DFT results

We ran DFT-r2SCAN on orthorhombic IrTaB₄ [Pmma] and found that its volume is 10 Å³ per atom. We ran DFT-r2SCAN on orthorhombic V₅Al₃Co₂O₂₀ [Cmcm] and found that its volume is 11 Å³ per atom. When monoclinic InLu₃O₆ [P2₁/c] is calculated with DFT-HSE06, the volume is 13 Å³ per atom. We ran DFT-r2SCAN on cubic CrSi [P2₁3] (without spin polarization) and found that its volume is 12 Å³ per atom. Experiment gives CrSi (P213) a volume of 12.33 Å³/atom (diffraction).